DFT results

Calculations on PdCoMn4Mo6 in I4/mmm with PET-OMat-S (machine-learned potential) yield an atomic volume of 14 Å³/atom.
With r2SCAN, we obtain for Ru2PtNi in P4mm an E_form of 0.0 eV/atom.
With r²SCAN+D3(BJ)-ATM, we obtain for KNa2ZnH5 in Immm a lowest zone-center optical phonon frequency (negative if imaginary) of 87.82 cm-1, an average ε_∞ of 3.824 and a zero-frequency electronic refractive index (directional average) of 1.955.
With r2SCAN, we obtain for Zr4O in Pm-3m an E_form of -1.2 eV/atom.
With PET-OMAD-S (machine-learned potential), we obtain for TaAs in I41md (remark: without LO-TO splitting) a highest-frequency Γ mode without LO–TO splitting of 264 cm-1. As measured, it has a highest zone-centre phonon of 260.9 cm⁻¹ (non-centrosymmetric body-centred tetragonal, single crystal, 300 K, polarized Raman scattering).
With HSE06, we obtain for Sc2S3 in R-3c (-0.8% biaxial strain in the (11-20) plane) a theoretical band gap of 2.5 eV. In experiments on unstrained Sc2S3 (Fddd), the band gap is 2.8 eV.
With optB86b-vdW, we obtain for HfBaN2 in I-42d an E_form of -1.5 eV/atom.
Calculations on ZnCd3Se4 in P-4m2 with PET-MAD-S 1.6 (machine-learned potential) yield a lowest zone-center optical phonon frequency (negative if imaginary) of 38.83 cm-1, an average lattice thermal conductivity at 300 K of 5.666 W/m-K, a κ_L (⊥ c, 300 K) of 6.008 W/m-K, a lattice thermal conductivity in the c direction at 300 K of 4.982 W/m-K and a mean phonon thermal conductivity κ_ph at 300 K, excluding phonon-isotope scattering of 5.787 W/m-K.